Calculated properties

Task: estimate the r²SCAN result for Sc₄TiO₄Se₄ in C2/m (remark: has imaginary modes; without LO-TO splitting).
Answer: highest phonon wavenumber at q = 0 (without LO–TO splitting) 617 1/cm

Q: What does r2SCAN+rVV10 give for Hg4ZnTe5 in R3m (remark: without LO-TO splitting)?
A: The highest phonon wavenumber at q = 0 (without LO–TO splitting) is 180 1/cm.

Q: What does r²SCAN give for NaAlF₄ in Cmcm (remark: without LO-TO splitting)?
A: The highest phonon wavenumber at q = 0 (without LO–TO splitting) is 688 1/cm.

Task: estimate the r²SCAN result for Zn₂MnS₃ in Cc (remark: without LO-TO splitting).
Answer: highest phonon wavenumber at q = 0 (without LO–TO splitting) 329 1/cm

Task: estimate the r²SCAN result for CsBi(SeO₄)₂ in R3̄ (remark: without LO-TO splitting).
Answer: highest phonon wavenumber at q = 0 (without LO–TO splitting) 959 1/cm

Q: What does r2SCAN+rVV10 give for AgSc₅Te₈ in F4̄3m (remark: without LO-TO splitting)?
A: The highest phonon wavenumber at q = 0 (without LO–TO splitting) is 255 1/cm.

Task: estimate the r2SCAN+U result for SrFeP₂O₇ in P2₁/c (remark: without LO-TO splitting).
Answer: highest phonon wavenumber at q = 0 (without LO–TO splitting) 1162 1/cm

Q: What does r²SCAN give for GaSbO₄ in P2₁/c (remark: without LO-TO splitting)?
A: The highest phonon wavenumber at q = 0 (without LO–TO splitting) is 804 1/cm.

Task: estimate the r²SCAN result for Sr2ScSbO6 in P21/c (remark: without LO-TO splitting).
Answer: highest phonon wavenumber at q = 0 (without LO–TO splitting) 778 1/cm

Q: What does r2SCAN+rVV10 give for C4H4O4N2 in P21/c (remark: without LO-TO splitting)?
A: The highest phonon wavenumber at q = 0 (without LO–TO splitting) is 3229 1/cm.

Q: What does r²SCAN give for YAgS₂ in P4̄2₁m (remark: without LO-TO splitting)?
A: The highest phonon wavenumber at q = 0 (without LO–TO splitting) is 323 1/cm.

Task: estimate the r²SCAN result for BaCu₂O₄ in I4₁/a (remark: without LO-TO splitting).
Answer: highest phonon wavenumber at q = 0 (without LO–TO splitting) 675 1/cm

Q: What does r²SCAN give for wurtzite-derived Mg₂PN₃ (remark: without LO-TO splitting)?
A: The highest phonon wavenumber at q = 0 (without LO–TO splitting) is 1002 1/cm.

Task: estimate the r²SCAN result for Ba₃Y₂OsO₉ in P3̄m1 (remark: has imaginary modes; without LO-TO splitting).
Answer: highest phonon wavenumber at q = 0 (without LO–TO splitting) 787 1/cm

Task: estimate the r²SCAN result for WMo₃ in P2/m (remark: without LO-TO splitting).
Answer: highest phonon wavenumber at q = 0 (without LO–TO splitting) 266 1/cm

Task: estimate the r²SCAN result for Y3(SeO3)4F in P63 (remark: without LO-TO splitting).
Answer: highest phonon wavenumber at q = 0 (without LO–TO splitting) 888 1/cm

Task: estimate the r²SCAN result for BaCu₂P₂S₆ in P1̄ (remark: without LO-TO splitting).
Answer: highest phonon wavenumber at q = 0 (without LO–TO splitting) 569 1/cm

Task: estimate the r²SCAN result for marcasite-type FeSe₂ in Pnnm (remark: without LO-TO splitting).
Answer: highest phonon wavenumber at q = 0 (without LO–TO splitting) 317 1/cm

Task: estimate the r²SCAN result for LiAlB14 in Imma (remark: without LO-TO splitting).
Answer: highest phonon wavenumber at q = 0 (without LO–TO splitting) 1073 1/cm

Task: estimate the r2SCAN+U result for β2-Na₂UF₆ (remark: has imaginary modes; without LO-TO splitting).
Answer: highest phonon wavenumber at q = 0 (without LO–TO splitting) 470 1/cm

Q: What does r²SCAN give for Cu₂ZnSiTe₂S₂ in Fmm2 (remark: without LO-TO splitting)?
A: The highest phonon wavenumber at q = 0 (without LO–TO splitting) is 420 1/cm.

Task: estimate the r²SCAN result for BaHf₄(PO₄)₆ in R3̄ (remark: without LO-TO splitting).
Answer: highest phonon wavenumber at q = 0 (without LO–TO splitting) 1228 1/cm

Q: What does r²SCAN give for AuGaS₂ in Cc (remark: without LO-TO splitting)?
A: The highest phonon wavenumber at q = 0 (without LO–TO splitting) is 400 1/cm.

Task: estimate the r2SCAN+U result for CoP₄O₁₁ in P2₁/c (remark: without LO-TO splitting).
Answer: highest phonon wavenumber at q = 0 (without LO–TO splitting) 1346 1/cm

Q: What does r2SCAN+rVV10 give for TiP₂O₆F₂ in P3̄ (remark: without LO-TO splitting)?
A: The highest phonon wavenumber at q = 0 (without LO–TO splitting) is 1142 1/cm.

Task: estimate the r²SCAN result for BiTiRuO₆ in P312 (remark: without LO-TO splitting).
Answer: highest phonon wavenumber at q = 0 (without LO–TO splitting) 665 1/cm

Q: What does r²SCAN give for Na2SO3 in P-3 (remark: without LO-TO splitting)?
A: The highest phonon wavenumber at q = 0 (without LO–TO splitting) is 979 1/cm.

Task: estimate the r²SCAN result for Be₂TeSe in I4̄2d (remark: without LO-TO splitting).
Answer: highest phonon wavenumber at q = 0 (without LO–TO splitting) 569 1/cm

Task: estimate the r2SCAN+U result for Ac₄Cu₃MnO₁₂ in Im3̄m (remark: has imaginary modes; without LO-TO splitting).
Answer: highest phonon wavenumber at q = 0 (without LO–TO splitting) 594 1/cm

Q: What does r2SCAN+U give for Zn₂CoWO₆ in R3 (remark: without LO-TO splitting)?
A: The highest phonon wavenumber at q = 0 (without LO–TO splitting) is 819 1/cm.

Q: What does r²SCAN give for IrMoO₆ in P2₁/c (remark: has imaginary modes; without LO-TO splitting)?
A: The highest phonon wavenumber at q = 0 (without LO–TO splitting) is 964 1/cm.

Q: What does r²SCAN give for normal spinel Li₂ZnCl₄ (remark: without LO-TO splitting)?
A: The highest phonon wavenumber at q = 0 (without LO–TO splitting) is 363 1/cm.
In the lab, Li2ZnCl4 (Fd-3m) shows a highest zone-centre phonon of 291 cm⁻¹ (powder, FT-Raman spectroscopy).